Calculated properties

When rhombohedral RuCo in R-3m is calculated with PBEsol (remark: not the ground state), the formation energy per atom is 0.2 eV/atom.
We ran LDA on TiTaSi4 in Amm2 and found that its formation energy per atom is -0.5 eV/atom.
When orthorhombic ThSi (thorium monosilicide) in Pnma is calculated with r2SCAN, the formation energy per atom is -0.7 eV/atom. Experiment gives it a formation enthalpy of -126 kJ/mol (298 K).
We ran r2SCAN+rVV10 on tetragonal CdSnO$_{2}$ in P4mm (remark: doubtful: it includes the strain energy of another functional's geometry) and found that its formation energy per atom is -1.2 eV/atom.
When cubic Mg$_{4}$SnSiO$_{8}$ in F-43m is calculated with SevenNet-l3i5 (machine-learned potential), the formation energy per atom is -2.5 eV/atom.
When trigonal AgGaSe$_{2}$ (silver gallium diselenide) in P3m1 is calculated with PBEsol, the formation energy per atom is -0.3 eV/atom. As measured, AgGaSe2 (I-42d) has a formation enthalpy of -239.4 kJ/mol (298 K, EMF).
We ran PBEsol on trigonal Cu$_{2}$FeSSe$_{2}$ in P3m1 and found that its formation energy per atom is -0.1 eV/atom.
When YGaSi in P-62m is calculated with PBEsol, the formation energy per atom is -0.5 eV/atom.
We ran LDA on tetragonal AuInHf$_{2}$O$_{6}$ in P4/mmm (remark: doubtful: it includes the strain energy of another functional's geometry) and found that its formation energy per atom is -2.3 eV/atom.
When rhombohedral YCdInO$_{4}$ in R3m is calculated with SevenNet-0 (machine-learned potential), the formation energy per atom is -2.0 eV/atom.
We ran MACE-MPA-0 (machine-learned potential) on Cd3Mg in R-3m and found that its formation energy per atom is 0.0 eV/atom. In experiments on Cd3Mg (P63/mmc), the formation enthalpy is -20.8 kJ/mol (298 K).
We ran PBEsol on rhombohedral ordered AlP$_{0.25}$As$_{0.75}$ in R3m and found that its formation energy per atom is -0.5 eV/atom.
We ran PBE on tetragonal Cs$_{2}$Ge$_{2}$Cl$_{3}$I$_{3}$ in P-4m2 and found that its formation energy per atom is -1.1 eV/atom.
When trigonal MnAs$_{2}$O$_{6}$ in P-31m is calculated with PBE, the formation energy per atom is -1.3 eV/atom.
We ran PBE on HfO2 in P42/nmc and found that its formation energy per atom is -3.5 eV/atom. In experiments on HfO2 (phase not stated), the formation enthalpy is -1113 kJ/mol (298 K).
We ran PBE on monoclinic PdNiSi$_{2}$ in P2$_{1}$/m and found that its formation energy per atom is -0.5 eV/atom.
We ran PET-OMat-S (machine-learned potential) on tetragonal LaRh$_{2}$InBi in I4mm and found that its formation energy per atom is -0.4 eV/atom.
When C54 titanium disilicide in Fddd is calculated with PBE, the formation energy per atom is -0.5 eV/atom. In the lab, TiSi2 (Fddd) shows a formation enthalpy of -170 kJ/mol (give or take 0.029, by high-temperature calorimetry).
When trigonal Au$_{4}$CuAgSn$_{6}$ in P3m1 is calculated with PBE (remark: doubtful: it includes the strain energy of another functional's geometry), the formation energy per atom is -0.1 eV/atom.
We ran LDA on orthorhombic WSnSi in Cmcm and found that its formation energy per atom is 0.1 eV/atom.
When tetragonal Lu$_{2}$ScAlO$_{6}$ in P4/mmm is calculated with r2SCAN (remark: doubtful: it includes the strain energy of another functional's geometry), the formation energy per atom is -3.3 eV/atom.
We ran WC on Cs2Rb2NI in Pm (remark: doubtful: it includes the strain energy of another functional's geometry) and found that its formation energy per atom is -0.2 eV/atom.
When Hg4S2SeTe in P3m1 is calculated with PET-OMat-S (machine-learned potential), the formation energy per atom is -0.1 eV/atom.
We ran PET-OMAD-S (machine-learned potential) on trigonal ZrSiC$_{2}$ in P3m1 and found that its formation energy per atom is -0.1 eV/atom.
When Sr2HfTiO6 in P4/m is calculated with MACE-MPA-0+D3(BJ) (machine-learned potential), the formation energy per atom is -3.5 eV/atom.
When trigonal Al$_{3}$BN$_{4}$ in P3m1 is calculated with PET-OMat-S (machine-learned potential), the formation energy per atom is -1.2 eV/atom.
We ran PBE on trigonal GaB$_{3}$N$_{2}$P$_{2}$ in P3m1 (remark: doubtful: it includes the strain energy of another functional's geometry) and found that its formation energy per atom is -0.3 eV/atom.
We ran PBEsol on monoclinic BaSb$_{2}$ in C2/m and found that its formation energy per atom is -0.7 eV/atom.
When CdIn2SnO6 in P-6m2 is calculated with MACE-MPA-0 (machine-learned potential), the formation energy per atom is -1.4 eV/atom.
When rhombohedral InMnBr$_{3}$ in R3m is calculated with PBEsol (remark: not the ground state), the formation energy per atom is -0.7 eV/atom.
When hexagonal FeBC in P6$_{3}$mc is calculated with optB86b-vdW (remark: doubtful: it includes the strain energy of another functional's geometry), the formation energy per atom is 0.0 eV/atom.
When orthorhombic TaSb$_{2}$VO$_{10}$ in Amm2 is calculated with PBEsol, the formation energy per atom is -1.9 eV/atom.